* Sn2P2O7 (tin(II) diphosphate) in P-1: r²SCAN+rVV10 average volume per atom 15.3 A^3/atom
* Ca2YNi6Zn9 in P6/mmm: DFT-r2SCAN average volume per atom 15.3 A^3/atom
* Rb3NaPb2F9 in P-3m1: DFT-r2SCAN average volume per atom 19.1 A^3/atom
* C16H10CuF6N2O2 in P-1: r²SCAN+rVV10 average volume per atom 9.9 A^3/atom
* TiVPt6 in P4/mmm: DFT-r2SCAN average volume per atom 15.0 A^3/atom
* Cs2PbCe2Se6 in C2/m: r²SCAN+rVV10 average volume per atom 36.4 A^3/atom
* Ag2TaV2Se6 in C2/m: DFT-r2SCAN average volume per atom 21.4 A^3/atom
* Ag5AuZn6 in Immm: DFT-r2SCAN average volume per atom 15.5 A^3/atom
* CsZr2Br9 in P2/c: r²SCAN+rVV10 average volume per atom 33.3 A^3/atom
* Au3NbSe4 in P-43m: r²SCAN+rVV10 average volume per atom 27.0 A^3/atom
* Mg4Rh3Ag in I4/mmm: DFT-r2SCAN average volume per atom 15.3 A^3/atom
* CaCr6S8 in R-3: DFT-r2SCAN average volume per atom 18.3 A^3/atom
* CaH4P2O8 in P-1: DFT-r2SCAN average volume per atom 10.8 A^3/atom [measured: volume 10.05 Å³/atom (diffraction)]
* V11W2 in R-3m: DFT-r2SCAN average volume per atom 14.0 A^3/atom
* LaIr2GaSn in P4/nmm: DFT-r2SCAN average volume per atom 20.5 A^3/atom
* K(NH3)OH in C2/m: r²SCAN+rVV10 average volume per atom 10.4 A^3/atom